Simulation summary

HSE06+D3(BJ) run on Sb4SSeTe4 (No. 160), neutral antisite S on the Se sublattice, 40-atom cell finished: computed max. energy gap near E_F = 0.240 eV, computed energy separation between the highest filled and lowest empty states = 0.240 eV
DFT (r2SCAN) run on monoclinic AlNbO4 (C2/m), Ga substituting for Al, 25% Ga finished: computed max. energy gap near E_F = 4.031 eV, computed energy separation between the highest filled and lowest empty states = 4.031 eV
HSE06+SOC run on ScCrS3 (No. 148), Hf dopant on a Sc site, 1 in 6 finished: computed max. energy gap near E_F = 1.373 eV, computed energy separation between the highest filled and lowest empty states = 0.000 eV, total magnetic moment per cell = 18.99 Bohr magnetons, maximum site-projected spin moment = 3.191 Bohr magnetons, maximum on-site orbital magnetic moment (absolute value) = 0.068 Bohr magnetons
rSCAN run on Na3InP2 (P21/c), Ge substituting for In (site 1 of 2), 1 in 8 finished: computed max. energy gap near E_F = 0.949 eV, computed energy separation between the highest filled and lowest empty states = 0.000 eV [lab value: undoped Na3InP2 (P21/c): band gap 1.37 eV (powder, UV-Vis reflectance)]
RS-DDH run on CaMg2PBi (P3m1) (remark: doubtful: the step to a band edge, which was taken from another method's bands, may not hold here) finished: computed max. energy gap near E_F = 1.088 eV, computed energy separation between the highest filled and lowest empty states = 1.088 eV
DFT (r2SCAN) run on MnGa2S2Se2 (No. 1) finished: computed max. energy gap near E_F = 1.815 eV, computed energy separation between the highest filled and lowest empty states = 1.815 eV
r2SCAN+D3(BJ) run on SrLaCuTe3 (No. 2), neutral antisite La on the Sr sublattice, 36-atom cell finished: computed max. energy gap near E_F = 0.615 eV, computed energy separation between the highest filled and lowest empty states = 0.000 eV
r2SCAN+D3(BJ)-ATM run on Ba6S5Te (No. 12), P dopant on a Te site, 1 in 4 (remark: doubtful) finished: computed max. energy gap near E_F = 1.199 eV
hybrid DFT (HSE06) run on TaNbO5 (No. 10), neutral interstitial Nb, 28-atom cell finished: computed max. energy gap near E_F = 1.394 eV, computed energy separation between the highest filled and lowest empty states = 0.000 eV
hybrid DFT (HSE06) run on Rb2AgCuBr4Cl2 (No. 139) finished: computed max. energy gap near E_F = 2.690 eV, computed energy separation between the highest filled and lowest empty states = 0.357 eV
DD-RSH-CAM run on MgMo3S4 (No. 2), Ca dopant on a Mg site, 1 in 4 finished: computed max. energy gap near E_F = 1.864 eV, computed energy separation between the highest filled and lowest empty states = 1.864 eV
AM05 run on Bi2Si3O9 (No. 176), Br dopant on an O site (next to 2 Si), 1 in 18 finished: computed max. energy gap near E_F = 2.978 eV, computed energy separation between the highest filled and lowest empty states = 0.000 eV
B3PW91 run on CaCr2Se4 (No. 10), neutral Se vacancy defect (3-fold site), 28-atom cell (remark: doubtful) finished: computed max. energy gap near E_F = 1.033 eV
hybrid DFT (HSE06) run on AgSnAsTe3 (P21/m), In substituting for Sn, 1 in 4 finished: computed max. energy gap near E_F = 0.354 eV, computed energy separation between the highest filled and lowest empty states = 0.000 eV
GW (G₀W₀@r2SCAN) run on enargite-type copper thiophosphate finished: computed max. energy gap near E_F = 1.851 eV, computed energy separation between the highest filled and lowest empty states = 1.851 eV
PBE0 run on wolframite-type ScTaO4 (P2/c) finished: computed max. energy gap near E_F = 6.603 eV, computed energy separation between the highest filled and lowest empty states = 6.603 eV